Calculated properties

Compound; Symmetry; Case; Method; Remark; Result; lab value
w-BN; -; +1.6% biaxial strain in the (10-10) plane, other dimensions held; revPBE; -; calculated direct band gap 8.100 eV; BN (hexagonal (h-BN), P63/mmc): smallest direct gap 6.4 eV (film, 300 K, photocurrent spectroscopy)
B20 RhSi; P213; -; MACE-MPA-0 (machine-learned potential); without LO-TO splitting; highest phonon wavenumber at q = 0 (without LO–TO splitting) 328 1/cm; -
In2Ga2SbAs3; No. 6; -; GGA-PBEsol; -; formation energy from the elements -0.18 eV atom⁻¹; -
ordered CoGe0.4Si0.6; No. 123; at 2 GPa; GGA-PBEsol; -; volume per atom 10.9 Å^3/atom; -